At the LDA (VWN) level, SnVS3Se (space group P3m1) (at 6 GPa) shows a density of states within about 0.2 eV of the Fermi energy of 0.542 states/eV per atom and a max. atomic spin moment ms of 0.000 Bohr magnetons.
At the DFT-PBEsol level, Ru4Pt2NiAl7 (space group P4mm) (-0.8% uniaxial strain along [110]) shows a volume of 13.2 Å³/atom.
At the DFT-PBE level, LiInTe2 (space group I4/mcm) shows a heat of formation of -0.49 eV per atom.
According to DFT-PBEsol, Cd2BeSSe2 (space group Imm2) (remark: doubtful: it includes the strain energy of another functional's geometry) has a heat of formation of -0.63 eV per atom.
According to DFT (r2SCAN), ordered GeS0.2Te0.8 (space group Cm) ((001) plane strained biaxially by -1.2%) has a longest Te bond length in the first coordination shell of 3.300 Å and a strain component in the direction normal to (001) of 0.938 %.
According to DFT-PBEsol, AlCuRu (space group Fmmm) ([001] axis strained uniaxially by +1.6%) has an a-axis lattice constant of 4.621 Å, a lattice parameter b of 7.597 Å, a c-axis lattice parameter of 9.105 Å, a density ρ of 7.963 g/cm³, a mean nearest-neighbour (NN) spacing of 2.366 Å and a smallest first-neighbour distance of ruthenium of 2.349 Å.
According to DFT (LDA), CrCuTe2 (space group P-4m2) has a calculated bandgap energy of 0.00 eV.
According to DFT-PBEsol, AlRu (space group Pm-3m) (in the unit cell of NiAl) has an incompressibility of 354 GPa. Measurements on unstrained AlRu (Pm-3m) find a bulk modulus of 208 GPa (polycrystal, experimental column of Table 8).
At the PBE+D3(BJ) level, V2SbAsS6 (space group Cm) shows a density ρ of 3.955 g/cm³, a mean nearest-neighbour (NN) spacing of 2.392 Å, an a-axis lattice constant of 6.227 Å, a lattice parameter b of 10.82 Å, a c-axis lattice parameter of 6.545 Å and a β (conventional cell) of 110.8 deg.
At the LAK level, Bi3Sr4 (space group I-43d) shows a volume of 39.3 Å³/atom. As measured, it has a volume of 36.81 Å³/atom (diffraction).
According to revPBE, Ni2OSe (space group R-3m) has a heat of formation of -0.12 eV per atom.
At the revPBE+D3(BJ) level, wurtzite AlSb (space group P63mc) (uniaxial strain ∥ [0001]: -2.25%, transverse dimensions constant) (remark: without LO-TO splitting) shows a highest phonon wavenumber at q = 0 (without LO–TO splitting) of 346 cm-1. As measured, unstrained AlSb (F-43m) has a highest zone-centre phonon of 319 cm⁻¹ (infrared reststrahlen reflectivity).
According to SevenNet-0+D3(BJ) (machine-learned potential), ordered InOCl0.5Br0.5 (space group Pmm2) ([100], [001] shear strain component = +2.25%) has an energy difference ΔE with respect to the unstrained lattice of 0.371 meV per atom and a stress in shear of 0.250 GPa.
At the DFT (LDA) level, GaCo4Ge3 (space group R3) ((11-20) plane strained biaxially by -2%) shows a net magnetization of 0.03 μB per atom.
At the RPBE level, Al2Li (space group Fm-3m) (in the unit cell of AuAl2) shows a density of states within about 0.2 eV of the Fermi energy of 0.401 states/eV per atom and a ⟨vF⟩ of 10.68 10⁵ m/s.
At the DFT-PBE level, ordered Mg0.5Zn0.5Si0.5Ge0.5O3 (space group R3) ((0001) plane strained biaxially by -1.5%) shows an energy difference ΔE with respect to the unstrained lattice of 6.596 meV per atom and an average in-plane normal stress (+ tensile, − compressive) of -7.412 GPa.
At the PBE+D3(BJ) level, alpha-MgCl2 (space group R-3m) shows a volume of 22.0 Å³/atom. When it is measured, the volume is 21.88 Å³/atom (diffraction).
According to DFT-PBEsol, Sn2KRbO3 (space group R-3m) ((0001) plane strained biaxially by -0.5%) has an a-axis lattice constant of 6.065 Å, a c-axis lattice parameter of 14.38 Å, a density ρ of 4.459 g/cm³, a mean nearest-neighbour (NN) spacing of 2.321 Å, a smallest first-neighbour distance of oxygen of 2.050 Å and a longest O bond length in the first coordination shell of 2.050 Å.
At the DFT (LDA) level, Nb2WCN2 (space group I4mm) shows a calculated bandgap energy of 0.00 eV.
According to DFT-PBE, Hf2CN (space group P4/mmm) has a density of states within about 0.2 eV of the Fermi energy of 0.220 states/eV per atom and a ⟨vF⟩ of 8.964 10⁵ m/s.
At the DFT (r2SCAN) level, a two-dimensional (2D) nanosheet of CuCl2 (in-plane strain: +1%, biaxial) (remark: doubtful) shows a WF of 6.75 eV.
At the DFT-PBEsol level, ZnHg2Te3 (space group C2) shows a smallest first-neighbour distance of mercury of 2.730 Å and a longest Hg bond length in the first coordination shell of 2.737 Å.
At the optB88-vdW level, MnSi (space group Pm-3m) shows a density of states within about 0.2 eV of the Fermi energy of 0.971 states/eV per atom and a ⟨vF⟩ of 3.992 10⁵ m/s.
At the DFT-PBE level, CuPt-ordered InAs0.5Sb0.5 shows a heat of formation of -0.17 eV per atom.
According to DFT-PBEsol, HfPbBa2O6 (space group P4/mmm) (remark: doubtful) has an electron effective mass m* of 0.27 m_e.
At the DFT (r2SCAN) level, beta-PdBi shows a volume of 21.5 Å³/atom. As measured, it has a volume of 20.90 Å³/atom (diffraction).
According to CHGNet 0.3.0+D3(BJ) (machine-learned potential), a two-dimensional (2D) nanosheet of MoTe2 (uniaxial strain of +0.8% in the sheet plane, transverse to the shortest primitive vector) has a lowest optical phonon frequency at Γ (imaginary shown as negative) of 94.16 cm-1.
According to BLYP, SnInNi6 (space group P4/mmm) has a spin polarization ratio near the Fermi energy of -42.26 % and a max. atomic spin moment ms of 0.173 Bohr magnetons.
At the DFT-PBEsol level, Cu3Mg2O5 (space group Imm2) shows a net magnetization of 0.26 μB per atom.
At the PW91 level, Cu4SiCO6 (space group C2) (at 4 gigapascals) shows a calculated bandgap energy of 1.49 eV.
According to PBE+U, Sr2CuCrF9 (space group P21) has an a-axis lattice constant of 5.786 Å, a lattice parameter b of 7.477 Å, a c-axis lattice parameter of 8.595 Å and a β (conventional cell) of 93.70 deg.
According to DFT-PBE, PtGe2 (space group Pnnm) ((100) plane strained biaxially by +0.5%) has an a-axis lattice constant of 5.800 Å, a lattice parameter b of 6.313 Å, a c-axis lattice parameter of 2.995 Å, a density ρ of 10.31 g/cm³, a mean nearest-neighbour (NN) spacing of 2.535 Å and a smallest first-neighbour distance of platinum of 2.535 Å. In experiments on PtGe2 (Pnnm), a = 5.779, b = 6.197, c = 2.914 Å (diffraction, on the paper's own axes).